Simulation summary

Compound  Symmetry  Case  Theory  Remark  Result  lab value
intermetallic Ir2ZnGa  P4/mmm  with the lattice vectors of Ir2ZnAl  GGA-PBEsol  -  electron-phonon resistivity at 300 K 3 micro-ohm cm  -
cubic Mg2Si  -  +3% isotropic strain within the (110) plane  r²SCAN  without LO-TO splitting  highest optical phonon frequency at Γ 281 1/cm  unstrained Mg2Si (Fm-3m): highest zone-centre phonon = 266.9 cm⁻¹ (300 K, infrared-active TO mode)
Mn2CoSn  F-43m  +2% biaxial strain in the (111) plane  SCAN  doubtful: the run may have ended in a false, metastable or unconverged electronic or spin state  net magnetization 2.3 μB/atom  unstrained Mn2CoSn (F-43m): saturation moment per atom = 0.745 μB (polycrystal, 5 K, SQUID)
cadmium hafnium nitride CdHfN2  R-3m  -  GGA-PBEsol  -  min. optical phonon freq. at Γ (imag. as negative) 61.57 1/cm  -